{"formula": "tetragonal FeIr₂Cd₃", "sg": "P4/mmm, no. 123", "xc": "DFT (LDA)", "remark": "not the ground state", "average volume per atom [Å³ per atom]": 16}
{"formula": "rhombohedral Ba₄N₂HBr", "sg": "R3̄m, no. 166", "case": "biaxial ε∥ = +1.5%, (0001) plane", "xc": "DFT (PBEsol)", "energy relative to the unstrained structure [meV per atom]": 2.730, "⟨σ∥⟩ (tension positive) [GPa]": 1.124}
{"formula": "cristobalite-type germanium(IV) oxide", "sg": "P4₁2₁2, no. 92", "case": "(110)-plane biaxial strain: +3%, cell clamped out of plane", "xc": "DFT (PBEsol)", "lowest zone-centre optic mode frequency (negative when imaginary) [cm^-1]": 62.44, "relative permittivity εr (electronic contribution, averaged over directions)": 2.889, "long-wavelength refractive index n∞ averaged over polarisation directions": 1.700, "experiment": "unstrained GeO2 (P42/mnm): electronic permittivity = 4.1 (in the basal plane); unstrained GeO2 (amorphous): refractive index = 1.606 (fused)"}
{"formula": "monoclinic SnPtS₂TeSe", "sg": "C2/m, no. 12", "xc": "rVV10", "B0 [GPa]": 39}
{"formula": "monoclinic rhodium bromide (RhBr₃)", "sg": "C2/m, no. 12", "case": "under 4 GPa", "xc": "r²SCAN+D3(BJ)", "calculated energy gap [eV]": 1.3}
{"formula": "hexagonal ScZn₃", "sg": "P6₃/mmc, no. 194", "case": "lattice parameters set to TiZn₃ values", "xc": "TPSS", "calculated energy gap [eV]": 0.0}
{"formula": "monoclinic Cs₄Si₂AsP₃", "sg": "Cm, no. 8", "xc": "r²SCANh", "average volume per atom [Å³ per atom]": 34}
{"formula": "tetragonal Cd₂ZnSe₂Te", "sg": "I4̄m2, no. 119", "xc": "hybrid DFT (HSE06)", "calculated smallest direct gap [eV]": 1.426, "harmonic mean of the directional hole effective masses [mₑ]": 0.262}
{"formula": "Ruddlesden-Popper dibarium stannate", "sg": "I4/mmm, no. 139", "case": "+2% uniaxial deformation along [110], cell otherwise fixed", "xc": "DFT (PBEsol)", "lowest zone-centre optic mode frequency (negative when imaginary) [cm^-1]": 76.81, "relative permittivity εr (electronic contribution, averaged over directions)": 4.408, "long-wavelength refractive index n∞ averaged over polarisation directions": 2.100}
{"formula": "tetragonal K₃InBr₄", "sg": "I4/mmm, no. 139", "case": "biaxial ε∥ = +2.4%, (001) plane", "xc": "DFT (PBEsol)", "calculated smallest direct gap [eV]": 2.398}
{"formula": "rhombohedral Ca₄As₂BrI", "sg": "R3̄m, no. 166", "xc": "r²SCAN0", "calculated smallest direct gap [eV]": 3.351}
{"formula": "orthorhombic Zr₂TiPd₂In₃", "sg": "Amm2, no. 38", "xc": "BLYP", "total magnetic moment per atom [μ_B/atom]": 0.0}
{"formula": "β-carborundum", "xc": "DFT (PBEsol)", "calculated energy gap [eV]": 1.2, "experiment": "band gap = 2.39 eV (3C, 298 K)"}
{"formula": "orthorhombic ScAgZrS₄", "sg": "Imma, no. 74", "xc": "PET-OMAD-S (machine-learned potential)", "formation energy per atom [eV/atom]": -1.4}
{"formula": "monoclinic Zr₂Ti₂Se₃S₅", "sg": "Cm, no. 8", "xc": "HSEsol", "remark": "doubtful: the cells may differ in a second way, such as a distortion that only some of them made, so their differences needn't come from the stated change", "calculated energy gap [eV]": 0.7}
{"formula": "tetragonal WRuIr₂", "sg": "I4̄m2, no. 119", "xc": "hybrid DFT (HSE06)", "formation energy per atom [eV/atom]": -0.2}